Computed values

| Formula | Space group | Case | Functional | Result | measured |
|---|---|---|---|---|---|
| NbSe2Te2 | C2/c, monoclinic | - | r2SCAN+rVV10 | atomic volume 28.1 Å³ per atom | - |
| Ca6CoCr5O24 | I-4m2, tetragonal | element: O | r2SCAN+U | formation energy of a surface O vacancy -0.64 eV | - |
| GaGeTe2Ti2 | P-4m2, tetragonal | - | r²SCAN | total magnetic moment per atom 0.00 Bohr magnetons per atom | - |
| N3TaTi2 | Immm, orthorhombic | - | r²SCAN | formation energy per atom -1.66 eV per atom | - |
| MgO3Pd | R-3, rhombohedral | - | r2SCAN+rVV10 | shear modulus of elasticity 81 GPa; E-modulus 211 GPa | - |
| AuO3Se | P-1, triclinic | - | HSE06 | theoretical direct band gap 2.32 eV; theoretical Eg (with SOC) 2.06 eV | - |
| MgMoN4Na4 | I222, orthorhombic | - | r²SCAN | mass density 3.02 g/cc; E_compound − E_competing phases 53 meV/atom; cohesive energy of the solid 3.60 eV per atom | - |
| Ge2Mg5Pt11 | P4/mmm, tetragonal | - | r²SCAN | atomic volume 15.8 Å³ per atom | - |
| trirutile Al2O6Te | - | - | HSE06 | total magnetic moment per atom 0.00 Bohr magnetons per atom | - |
| Ca3MgSe4 | Pm-3m, cubic | - | r2SCAN+rVV10 | shear modulus of elasticity 38 GPa; E-modulus 94 GPa | - |
| KNb3Pb3Sn2Ti6 | C2/m, monoclinic | - | r2SCAN+rVV10 | elongation ratio of the Wulff shape 1.03; flatness of the equilibrium crystal habit 5.67; fractional area of the dominant set of symmetry-equivalent faces on the Wulff polyhedron 76 %; Wulff-averaged surface energy 0.49 J/m²; E_f of a 5 nm nanoparticle -0.119 eV per atom; equilibrium crystal shape (ECS) sphericity Ψ 0.57 | - |
| N2Zn3 | Pnma, orthorhombic | - | HSE06 | theoretical band gap Eg 0.00 eV | N2Zn3 (Ia-3): optical gap = 1.28 eV (film, optical transmission) |
| Be2S3Zn | P3_1, trigonal | - | r2SCAN, without spin-orbit coupling, over all directions | me* 0.67 mₑ | - |
| Ge2Na3S8Y7 | P1, triclinic | - | HSEsol | total magnetic moment per atom 0.00 Bohr magnetons per atom | - |
| Ca3N4 | P-1, triclinic | - | HSE06 | theoretical direct band gap 1.34 eV | - |
| Hf21TlC14Sb13N | R3 | - | r²SCAN | total magnetic moment per atom 0.00 Bohr magnetons per atom | - |
| IrRu2W | Cmcm, orthorhombic | wavelength: 633, thickness: 10 | r²SCAN | yellowness (b*) -1; C*ab 2; flat-surface absorptance averaged over the solar spectrum 37 %; T_vis (daylight, 10 nm thick film) 9 %; width of the spectral range with hyperbolic behavior 0.00 eV; reflectance difference between polarizations at 633 nm 6 points | - |
| In3TaTe4 | Pnma, orthorhombic | - | HSE06 | theoretical direct band gap 1.41 eV | - |
| CuMo2N3 | P-6m2 | - | r²SCAN | theoretical band gap Eg 0.00 eV | - |
| YSiTe3 | R-3 | (0001) surface | r2SCAN+D4 | surface energy σ 0.10 J/m² | - |
| BeCu3Mg2(111) surface | P4_332, cubic | - | r²SCAN | surface energy σ 1.56 J/m² | - |
| Al2C2HfN2Zr | R-3m, rhombohedral | - | r²SCAN | total magnetic moment per atom 0.00 Bohr magnetons per atom | - |
| B2 InRh(221) surface | - | - | PBEsol | work function 4.48 eV | - |
| Tl3Zr6N4 | P63/mmc | - | r²SCAN | total magnetic moment per atom 0.00 Bohr magnetons per atom | - |